Calculated properties

zinc-blende ScN / LDA / incompressibility 159 GPa; vs experiment: ScN (Fm-3m): bulk modulus 221 GPa (powder, synchrotron XRD in a diamond anvil cell to 53.9 GPa)
Sr4Pt2Cd6Al7Ga (I-42m) / PET-MAD-S 1.6 (machine-learned potential) / incompressibility 58 GPa